| compound | space group | system | theory | remark | result | expt. |
|---|---|---|---|---|---|---|
| SrCoIn5 | P4/mmm | - | r2SCAN | - | ΔH_f -0.20 eV per atom | - |
| KMn2O4 | P21 | - | r²SCAN+U | - | crystallographic density D_x 2.85 g/cm^3; signed distance to the hull of all other phases (positive above) 275 meV atom⁻¹ | - |
| LiMnTe2 | P3m1 | - | r2SCAN | the magnetic order is undecided | largest atom-resolved magnetic moment 4.20 μ_B; saturation magnetization 0.39 T; abs((N_↑ − N_↓)/(N_↑ + N_↓)) at E_F 49 %; min(E_non-FM) − E_FM 1 meV per magnetic atom | - |
| BOF | Pna21 | - | r²SCAN+D4 | - | crystallographic density D_x 2.18 g/cm^3 | - |
| TlTi2SbO6 | R3 | - | HSE06 | - | theoretical minimum direct band gap 3.27 eV | - |
| Mn5(NH3)2Se5 | Imm2 | - | r²SCAN+rVV10 | - | signed distance to the hull of all other phases (positive above) 19 meV atom⁻¹ | - |
| Yb3Au4 | R-3 | - | r2SCAN | - | total magnetic moment per atom 0.00 μB/atom | - |
| Mg2SiO4 | Pmma | - | r2SCAN | - | ΔH_f -3.00 eV per atom | Mg2SiO4 (forsterite, Pnma): formation enthalpy -2173 kJ/mol (298.15 K) |
| LuTaO4 | P21 | - | PBEsol | - | volume per atom 11.1 Å³ per atom | LuTaO4 (P2/c): volume 11.92 Å³/atom (diffraction) |
| CsLiMn2As2 | P4/nmm | - | r²SCAN+rVV10 | - | largest atom-resolved magnetic moment 4.04 μ_B; saturation magnetization 0.00 T; min(E_non-FM) − E_FM -414 meV per magnetic atom | - |
| KBiO2 | C2/c | - | HSE06 | - | theoretical minimum direct band gap 2.62 eV | - |
| La2Cu2Cd | P4/mbm | - | r2SCAN | - | total magnetic moment per atom 0.00 μB/atom | - |
| Ba2PdWO6 | Fm-3m | - | PBE | - | total magnetic moment per atom 0.00 μB/atom | - |
| UPt4In | F-43m | - | PBE | - | ΔH_f -0.59 eV per atom | - |
| BaCaPb | P-62m | - | r2SCAN | - | volume per atom 39.1 Å³ per atom | - |
| NaOH | Cmcm | - | r2SCAN | - | volume per atom 9.4 Å³ per atom | NaOH (P21/m): volume 10.98 Å³/atom (diffraction) |
| ilmenite CdSnO3 | R-3 | - | r2SCAN | - | volume per atom 13.0 Å³ per atom | - |
| Ag2IBr | Pna21 | - | r²SCAN+rVV10 | - | crystallographic density D_x 5.48 g/cm^3; signed distance to the hull of all other phases (positive above) 48 meV atom⁻¹; cohesion energy 2.62 eV per atom | - |
| TiVMn2Ga | I4mm | - | r2SCAN | - | ΔH_f -0.29 eV per atom | - |
| CeMgCo4 | F-43m | - | PBE | - | volume per atom 14.5 Å³ per atom | - |
| Bi2NbO5Cl | Cm | - | HSE06+D3 | - | volume per atom 15.3 Å³ per atom | - |
| Pb2TiO6 | P42/mnm | - | r2SCAN | - | theoretical VBM–CBM gap 1.31 eV | - |
| CrTiOBr7 | Fmm2 | - | PBE | - | theoretical VBM–CBM gap 0.75 eV | - |
| V4Al | I4/mmm | (110) surface | r2SCAN | - | surface formation energy 2.27 J/m² | - |
| KV3O6(SeO3)2 | P63 | - | r²SCAN+rVV10 | - | bulk modulus 44 GPa | - |
| SBr2 | Pnn2 | - | r²SCAN+D4 | - | total magnetic moment per atom 0.00 μB/atom | - |
| KOH·3H2O | Amm2 | - | r²SCAN+rVV10 | - | ΔH_f -1.17 eV per atom | - |
| Ba4Sr2Ta2O11 | P1 | - | HSE06 | - | ΔH_f -3.01 eV per atom | - |
| KAuO2 | C2/m | - | r²SCAN+rVV10 | - | crystallographic density D_x 6.88 g/cm^3; cohesion energy 3.53 eV per atom | KAuO2 (Pmmm): density 7.06 g/cm³ (X-ray powder diffraction) |
| LaTeI | Pnma | - | r²SCAN+D4 | - | volume per atom 35.4 Å³ per atom | - |
| PbBiO2I | Cmcm | - | optB86b-vdW | - | volume per atom 22.5 Å³ per atom | - |
| ThNiAl | P-62m | - | r2SCAN | - | crystallographic density D_x 9.10 g/cm^3; signed distance to the hull of all other phases (positive above) -55 meV atom⁻¹; cohesion energy 5.33 eV per atom; density of states at the Fermi level 0.37 per eV per atom | - |